First-principles data

Calculations on InGa<sub>2</sub>AlAs<sub>4</sub> (No. 121) with PBEsol yield a computed energy band gap of 0.5 eV.
With PBE0@PBE, we obtain for BeZnS2 (P3m1) (-1% uniaxial strain along [0001]) a computed energy band gap of 5.0 eV.
Calculations on B<sub>2</sub>AsSb (No. 160) (+1.5% uniaxial strain along [0001]) with HSE06@PBE yield a computed energy band gap of 1.2 eV.
Calculations on cubic Mg<sub>2</sub>Sn (+3% biaxial strain in the (001) plane, other dimensions held) with PBE+SOC yield a computed energy band gap of 0.0 eV. In experiments on unstrained Mg2Sn (antifluorite, Fm-3m), the band gap is 0.21 eV (298 K).
With RPBE, we obtain for Sc2InYN4 (R-3m) a computed energy band gap of 0.8 eV.
With GW (G0W0 from LDA), we obtain for cubic BaCl2 (Fm-3m) a computed energy band gap of 7.8 eV.
With HSE06@PBE, we obtain for Ba<sub>2</sub>NBr (No. 166) (on the lattice of Ba2NCl) a computed energy band gap of 1.9 eV.
Calculations on NbMo (No. 67) with PBE yield a computed energy band gap of 0.0 eV.
With r2SCAN+rVV10, we obtain for MoPt2-type VPt2 (Immm) a computed energy band gap of 0.0 eV.
With PW91, we obtain for zinc blende ZnS (at 1.5 GPa) a computed energy band gap of 2.3 eV. Experiment gives ZnS (β, F-43m) at ambient pressure a band gap of 3.6 eV (0 K).
Calculations on CaSi<sub>2</sub> (No. 139) with r2SCAN yield a computed energy band gap of 0.0 eV. In experiments on CaSi2 (3-layer polytype, R-3m), the band gap is 0 eV (metallic, no gap).
With LDA, we obtain for Ga<sub>3</sub>As<sub>2</sub>Sb (No. 119) (remark: doubtful: so small a gap may close between the k-points) a computed energy band gap of 0.0 eV.
Calculations on cubic diamond (C) (+2% biaxial strain in the (001) plane) with GW (G0W0 from PBEsol) yield a computed energy band gap of 4.7 eV. Experimentally, unstrained C (diamond, Fd-3m) has a band gap of 5.45 eV (298 K).
With GW (G0W0 from PBEsol), we obtain for ordered In<sub>0.25</sub>Ga<sub>0.75</sub>P (No. 115) a computed energy band gap of 2.0 eV.
With GW (G0W0 from PBE), we obtain for wurtzite AlN (P63mc) a computed energy band gap of 5.8 eV. Experiment gives it a band gap of 6.0 eV (wurtzite, 300 K).
Calculations on SnCu (P63/mmc) (on the lattice of AlCu) with PBE+SOC yield a computed energy band gap of 0.0 eV.
With HSE06@PBE, we obtain for LiF (Fm-3m) (+3% uniaxial strain along [001], other dimensions held) a computed energy band gap of 11.1 eV. In the lab, unstrained LiF (NaCl structure, Fm-3m) shows a band gap of 13.6 eV.
With MS2, we obtain for delafossite CuGaO<sub>2</sub> (No. 166) a computed energy band gap of 0.9 eV. When CuGaO2 (R-3m) is measured, the band gap is 2.55 eV (powder, optical absorption).
With PBEsol+D3(BJ)+U, we obtain for ordered ZnS<sub>0.5</sub>Te<sub>0.5</sub> (No. 115) (+3% biaxial strain in the (001) plane, other dimensions held) a computed energy band gap of 1.1 eV. Experimentally, unstrained ZnS0.5Te0.5 (alloy) has a band gap of 2.36 eV.
With GW (G0W0 from PBEsol), we obtain for 2H-SnS2 (P-3m1) (at 6 GPa) a computed energy band gap of 1.3 eV. Measurements on SnS2 (P-3m1) at ambient pressure find a band gap of 2.31 eV.
Calculations on ordered In<sub>0.5</sub>Ga<sub>0.5</sub>P (No. 156) (+3.6% uniaxial strain along [0001]) with HSE06@PBE yield a computed energy band gap of 1.2 eV. Measurements on unstrained In0.5Ga0.5P (alloy) find a band gap of 1.99 eV (13 K, direct).
With GW (G0W0 from PBE), we obtain for BaCO<sub>3</sub> (No. 160) a computed energy band gap of 7.1 eV.
Calculations on rock-salt RbBr (Fm-3m) with GW (G0W0 from PBE) yield a computed energy band gap of 6.9 eV. Measurements on it find a band gap of 7.4 eV (rocksalt).
With PBE0@PBE, we obtain for ZnO (+0.8% biaxial strain in the (0001) plane) a computed energy band gap of 3.3 eV. Measurements on unstrained ZnO (P63mc) find a band gap of 3.4 eV.
With LDA, we obtain for B2 RhGa (No. 221) a computed energy band gap of 0.0 eV.
With r2SCAN, we obtain for rock-salt BaS (Fm-3m) a computed energy band gap of 2.5 eV. Experiment gives it a band gap of 4.0 eV.
Calculations on Li3Sb (Fm-3m) (at 4.5 GPa) with r2SCAN yield a computed energy band gap of 1.2 eV. As measured, Li3Sb (β, Fm-3m) at ambient pressure has a band gap of 1.25 eV.
With GW (G0W0 from PBE), we obtain for zinc blende BN a computed energy band gap of 6.1 eV. Measurements on BN (F-43m) find a band gap of 6.4 eV (zincblende, 300 K).
Calculations on B2 OsAl with PBEsol yield a computed energy band gap of 0.0 eV. In experiments on OsAl (Pm-3m), the band gap is 0 eV (a metal, no gap).
Calculations on InBN<sub>2</sub> (No. 115) (+1% biaxial strain in the (001) plane) with AM05 yield a computed energy band gap of 0.9 eV.
Calculations on rock-salt RbI (Fm-3m) (at 2 GPa) with GW (G0W0 from PBE) yield a computed energy band gap of 6.2 eV. In experiments on RbI (Fm-3m) at ambient pressure, the band gap is 5.8 eV.
Calculations on GaBP<sub>2</sub> (No. 115) with HSE06 yield a computed energy band gap of 1.1 eV.